DFT results

crystal & space group & case & observed & method & remark & calculated band-gap energy [eV] \\
\hline
ordered Sn$_{0.5}$Ge$_{0.5}$O$_2$ & #65 & - & - & DFT (LDA) & - & 0.50 \\
GeZr2SiO8 & I-4 & - & - & PBE0@PBE & - & 6.95 \\
In$_2$O & #224 & - & - & RPBE & - & 0.00 \\
Y$_2$Si$_2$O$_7$ & #11 & +2% uniaxial strain along [100], other dimensions held & - & HSE06@PBE & - & 7.00 \\
YTlO$_3$ & #155 & on the lattice of YInO3 & - & HSEsol & - & 2.39 \\
Cu$_2$CdSnO$_4$ & #164 & +2.4% biaxial strain in the (0001) plane & - & DFT (PBEsol) & - & 0.00 \\
KNbO$_3$ & #221 & on the lattice of AgNbO3 & - & PBE0 & - & 3.66 \\
wurtzite BeSe & - & - & BeSe (adamantine, F-43m): band gap 4.3 eV (300 K) & HSE06@PBE & - & 4.07 \\
FeAuNi$_2$ & #166 & - & - & DFT (PBEsol) & - & 0.00 \\
ordered Hf$_{0.6}$Zr$_{0.4}$Se$_2$ & #164 & -0.5% biaxial strain in the (0001) plane & - & HSE06@PBE & - & 0.93 \\
WSeTe & - & two-dimensional (2D) nanosheet & - & DFT (PBE) & - & 1.47 \\
cubic perovskite PbTiO$_3$ & - & started as Pm-3m & - & SCAN & - & 2.01 \\
ordered Hf$_{0.5}$Zr$_{0.5}$Si & #11 & +1% biaxial strain in the (001) plane, other dimensions held & - & DFT (PBE) & - & 0.00 \\
CsRbSnI$_6$ & #216 & +0.75% uniaxial strain along [111] & - & hybrid DFT (HSE06) & - & 0.71 \\
YScInN$_3$ & #156 & - & - & PBE0 & - & 2.96 \\
La$_3$NbO$_7$ & #63 & -2.4% uniaxial strain along [100] & unstrained La3NbO7 (phase not stated): band gap 3.9 eV (powder) & HSE06@PBE & - & 4.82 \\
BaRh$_2$P$_2$ & #139 & - & band gap 0 eV (a metal, no gap) & revPBE & - & 0.00 \\
ordered Sc$_{0.5}$Ga$_{0.5}$N & #166 & on the lattice of ScInN2 & - & GW (G0W0@PBEsol) & - & 2.57 \\
In2Si2O7 & C2/m & +0.75% biaxial strain in the (100) plane & - & HSE06@PBE & - & 4.36 \\
InGaAlAs$_3$ & #25 & +0.75% uniaxial strain along [001] & - & r2SCAN+D3(BJ) & - & 0.95 \\
ordered Hf$_{0.5}$Zr$_{0.25}$Ti$_{0.25}$Si & #6 & -1.6% biaxial strain in the (010) plane & - & TPSS & - & 0.00 \\
Ca2AsCl & P3m1 & +3% biaxial strain in the (0001) plane, other dimensions held & - & DFT (PBEsol) & - & 1.74 \\
3C-SiC & - & -3% biaxial strain in the (111) plane & unstrained SiC (3C, F-43m): band gap 2.3 eV (indirect) & GW (G0W0@PBE) & - & 2.02 \\
NiAs-type TiSb & #194 & on the lattice of PtSb & - & LAK & - & 0.00 \\
TaSnTe$_4$ & - & two-dimensional (2D) nanosheet, +1% biaxial strain in its plane & - & DFT (PBE) & - & 0.00 \\
Ca$_3$Sn$_2$O$_7$ & #63 & - & - & DFT (r2SCAN) & - & 3.29 \\
In8GeSiO16 & P-1 & at 2 GPa & - & HSE06@PBE & - & 2.74 \\
HfTi3N4 & C2/m & +4.5% biaxial strain in the (001) plane & - & LDA (VWN) & - & 0.00 \\
Sr$_2$TiSnO$_6$ & #225 & - & - & B3LYP & - & 4.92 \\
rhodochrosite (manganese carbonate) & R$\bar{3}$c & - & - & DFT (PBE) & not the ground state; doubtful & 2.07 \\
SnWO5 & I4mm & on the lattice of TiWO5 & - & DFT (PBEsol) & - & 2.47 \\
WVS2Te2 & - & atomically thin sheet, +1.5% biaxial strain in its plane & - & DFT (PBE) & - & 0.00 \\